DFT results

HSE06 hybrid DFT predicts that the Mg-W-Cu compound Mg2WCu3 [P4/mmm] (lattice fixed to that of Mg2WRh3) has a calculated band-gap energy of 0.0 eV.
HSE06 hybrid DFT predicts that copper gallium nitride (Cu6Ga2N) [Fm-3m] has a calculated band-gap energy of 0.0 eV.
r2SCAN meta-GGA predicts that tantalum niobium antimonide (TaNb2Sb3) [Imm2] has a calculated band-gap energy of 0.0 eV.
optB88-vdW gives ScZr2Ga6 [P6/mmm] a calculated band-gap energy of 0.0 eV.
DFT (PBEsol) predicts that Zn6SSe4Te [P3m1] has a calculated band-gap energy of 0.4 eV.
HSEsol gives Ga5PAs3Sb [Imm2] (lattice fixed to that of Al5PAs3Sb) a calculated band-gap energy of 1.0 eV.
DFT-LDA predicts that Al3AsSb2 [Imm2] has a calculated band-gap energy of 1.0 eV.
HSE06 hybrid DFT gives indium gallium phosphide (InGa4P5) [I-4m2] a calculated band-gap energy of 2.2 eV.
r2SCAN meta-GGA gives In4Ga3P3As4 [R3m] (+3% uniaxial strain along [0001], other dimensions held) (remark: doubtful: the gap is so narrow that the bands may be crossed or inverted) a calculated band-gap energy of 0.1 eV.
r2SCAN meta-GGA predicts that the La-Y-Bi compound La3YBi4 [Cmmm] has a calculated band-gap energy of 0.0 eV.
HISS+SOC gives barium gold arsenide (Ba2AuAs) [Fm-3m] (lattice fixed to that of Ba2AuSb) a calculated band-gap energy of 1.0 eV.
HSE06+D3(BJ) gives 2H-SnS2 [P-3m1] (+2.25% shear deformation between [1-100] and [0001]) a calculated band-gap energy of 2.2 eV. When unstrained SnS2 (2H polytype, hexagonal layered, P-3m1) is measured, the band gap is 2.25 eV (single crystal, 300 K, FTIR optical absorption).